DFT results

Crystal	Space group	experiment	Theory	net magnetization [μ_B/atom]
Cd₂Te₃I₂Br₂	P2₁/m	-	r2SCAN+D4	0.00
ZnIn₂GeP₄	I-42m	-	DFT (r2SCAN)	0.00
Al2SnTe	I-42d	-	HSE06+D3	0.00
B2 FeCo	Pm-3m	saturation moment per atom 2.42 μB (magnetization)	DFT (r2SCAN)	2.41